According to MS0, orthorhombic ordered Ba₀.₇₅Sr₀.₂₅O (Cmmm) has a volume of 20.3 A^3/atom.
At the r²SCAN+D3(BJ)-ATM level, rhombohedral Sc₂ZnO₄ (R3m) (remark: without LO-TO splitting) shows a maximum zone-center phonon frequency (no LO-TO splitting) of 669 1/cm.
According to LDA, trigonal Cu₂Ga₃ (P-3m1) (in the unit cell of Cu₂Al₃) has a density of states N(E) averaged over approximately E_F ± 0.2 eV of 0.364 states/eV per atom.
At the HSE12s level, orthorhombic Mg₃WAs₃ (Cmcm) shows a calculated energy gap of 0.00 eV.
At the r²SCAN+D3(BJ) level, 1T-HfS2 (P-3m1) shows a length of lattice vector a of 3.620 Å, a cell length c of 5.864 Å, a density of 6.054 g/cm³, a ⟨d_NN⟩ of 2.534 Å, a shortest S–neighbor distance in the first coordination shell of 2.534 Å and a longest S–neighbour distance in the first coordination sphere of 2.534 Å. In the lab, HfS2 (P-3m1) shows a = 3.63 Å (1T) and a density of 6.03 g/cm³ (hexagonal, theoretical density).
According to LDA, hexagonal CaAg₃Zn₂ (P6/mmm) has a density of states N(E) averaged over approximately E_F ± 0.2 eV of 0.336 states/eV per atom.
At the PBEsol level, cubic InZnF₃ (Pm-3m) shows a m_e* of 0.47 mₑ.
At the TPSS level, cubic Co₃Si (Pm-3m) ((111) biaxial strain, ε = +1.5%) shows a net magnetic moment μ of 0.77 μ_B/atom.
At the PBEsol level, tetragonal ordered Hf₀.₅Ti₀.₅Ag (P4mm) shows a bulk modulus K of 132 GPa.
At the r²SCAN level, SrCu2Ga3 (P6/mmm) shows a density of states N(E) averaged over approximately E_F ± 0.2 eV of 0.268 states/eV per atom, a direction-averaged ω_p of 6.097 eV, a Drude plasma frequency for light polarized in the basal plane of 6.103 eV, a c-axis Drude plasma frequency of 6.084 eV, an orientationally averaged ρλ figure of merit of 13.33 10⁻¹⁶ Ω m² and a ρ_0λ within the basal plane of 13.22 10⁻¹⁶ Ω m².
At the TPSS level, cubic AuGeSb (P2₁3) (remark: doubtful) shows a density of states N(E) averaged over approximately E_F ± 0.4 eV of 0.388 states/eV per atom.
At the PBEsol level, orthorhombic HfCu (Pmma) (remark: without LO-TO splitting) shows a maximum zone-center phonon frequency (no LO-TO splitting) of 178 1/cm.
At the PBEsol level, orthorhombic K₂LiI₂Br (Immm) shows a m_e* of 0.33 mₑ.
At the vdW-DF3-opt1 level, monoclinic ScSb₃Se₄Te₂ (Pm) shows a volume of 27.8 A^3/atom.
At the PET-OMat-S (machine-learned potential) level, monoclinic RhCu₂ (C2/m) shows a wavenumber of the lowest-lying optical phonon at the Brillouin zone centre (negative if imaginary) of 115.8 1/cm.
At the PET-OMAD-S (machine-learned potential) level, TiAgAl6 (P4/mmm) (remark: doubtful: the cell is unstable against strain in DFT) shows an elastic tensor component C44 of 4.89 GPa and a Hill-averaged Poisson ratio of 0.385.
According to SCAN, trigonal HfSnS₂Te₂ (P3m1) (+3% [11-20] uniaxial strain, lateral dimensions fixed) has a density of states N(E) averaged over approximately E_F ± 0.2 eV of 0.174 states/eV per atom.
According to HSE06, rhombohedral Cd₄Zn₃S₆Se (R3m) (at a pressure of 4 GPa) has a wavenumber of the lowest-lying optical phonon at the Brillouin zone centre (negative if imaginary) of 23.09 1/cm.
At the PBEsol level, Mo2Ni4Al3Ga3 (I4/mmm) shows a bulk modulus K of 183 GPa.
At the HISS level, cubic Ca₄Pt (Pm-3m) (remark: without LO-TO splitting) shows a maximum zone-center phonon frequency (no LO-TO splitting) of 206 1/cm.
At the HSE06 level, monoclinic ordered Cs₀.₅Na₀.₅GeF₃ (Pm) shows a calculated energy gap of 5.16 eV.
According to r²SCAN, CaGa2O4 (P21) has a m_e* of 0.38 mₑ.
At the HSE06 level, orthorhombic ZrNbNiSi₃ (Amm2) shows a volume of 15.4 A^3/atom.
At the PBEsol level, orthorhombic Al₆P₅As (C222) shows a formation energy of -0.55 eV per atom.
According to PBEsol, cubic RbTaF₆ (rubidium hexafluorotantalate) (Fm-3m) has a volume of 26.1 A^3/atom.
According to HSE06, ZrMo2N3 (P-6m2) has a calculated energy gap of 0.00 eV.
At the PBEsol level, monoclinic CaAl₂O₄ (monocalcium aluminate) (P2₁/m) (under uniaxial strain of +1.2% in the [100] direction) shows a wavenumber of the lowest-lying optical phonon at the Brillouin zone centre (negative if imaginary) of 146.5 1/cm, an orientationally averaged electronic relative permittivity ε_r,∞ of 3.323 and a mean long-wavelength refractive index of 1.823. Experimentally, unstrained CaAl2O4 (P21/c) has a refractive index of 1.643 (at 589 nm, single value).
At the AM05 level, hexagonal HfPtAl (P6₃/mmc) shows a density of states N(E) averaged over approximately E_F ± 0.2 eV of 0.767 states/eV per atom.
At the PBEsol+DMFT level, cubic PdGeTe (F-43m) shows a highest long-lived on-site d-electron moment in the paramagnetic (PM) phase of 0.015 μB, a largest instantaneous d-shell magnetic moment of 0.738 μB and a QP mass enhancement of 1.012.
At the PBEsol level, tetragonal Rb₅CuO₂Te (P4/mmm) (remark: doubtful) shows a hole eff. mass (directional harmonic avg.) of 2.574 mₑ.
At the AK13 level, MgHgZn2Te4 (I-42m) shows a hole eff. mass (directional harmonic avg.) of 0.371 mₑ.
According to r²SCANh, orthorhombic Ba₂SnO₄ (barium orthostannate) (Fddd) has a volume of 20.1 A^3/atom. Experiment gives Ba2SnO4 (I4/mmm) a volume of 16.17 Å³/atom (diffraction).